* HfWTi2O8 [Pmmm], +2.4% biaxial strain in the (001) plane: DFT (PBEsol) (remark: doubtful) density of states within about 0.4 eV of the Fermi energy 0.457 states/eV per atom, near-E$_{F}$ spin polarization 32.45 %, maximum site-projected spin moment 0.422 μ_B
* Ag$_{2}$CuIn [P3m1], (0001) in-plane biaxial strain of -1.5%: DFT (PBEsol) strain perpendicular to the (0001) plane 1.605 %
* AgBiO$_{2}$ [P4mm]: DFT (PBEsol) lattice parameter along the a axis 4.037 Å, c 3.664 Å, ρ 9.703 g/cm^3, mean nearest-neighbour (NN) spacing 2.272 Å, shortest Bi nearest-neighbor distance 2.261 Å
* ordered Ga$_{0.5}$Al$_{0.5}$P [R3m]: GFN1-xTB (tight binding) volume per atom 21.9 Å3/atom
* BaSnNb2O6 [P4/mmm]: DFT (PBEsol) ρ 6.714 g/cm^3, mean nearest-neighbour (NN) spacing 2.187 Å, lattice parameter along the a axis 4.055 Å, c 8.092 Å, ⟨d⟩ from the Nb site to its 6 NNs 2.026 Å
* ordered Sn$_{0.5}$Ge$_{0.5}$ [P6$_{3}$mc]: SevenNet-0 (machine-learned potential) VRH shear modulus G 11.97 GPa, E$_{Hill}$ 32.71 GPa, elastic constant C$_{11}$ 57.15 GPa, elastic constant C$_{12}$ 32.55 GPa, elastic constant C$_{13}$ 32.90 GPa, elastic constant C$_{33}$ 58.01 GPa
* ordered In$_{0.75}$Ga$_{0.25}$P [P-43m]: HSE06@PBE calculated E$_{gap}$ 1.56 eV; vs experiment: In0.75Ga0.25P (P63mc): band gap = 1.6 eV (nanostructure, 10 K, photoluminescence assigned to band-to-band emission)
* HfO$_{9}$Sr$_{3}$Ti$_{2}$ [P-3m1]: hybrid DFT (HSE06) calculated E$_{gap}$ 3.78 eV